Calculated properties

| crystal | space group | expt. | theory | calculated band-gap energy [eV] |
|---|---|---|---|---|
| Ba2InO3F | P4/nmm | band gap 4.28 eV (powder, diffuse reflectance) | v2-sregTM | 2.46 |
| MgHg2Se2Te | Imm2 | - | CAM-B3LYP | 3.12 |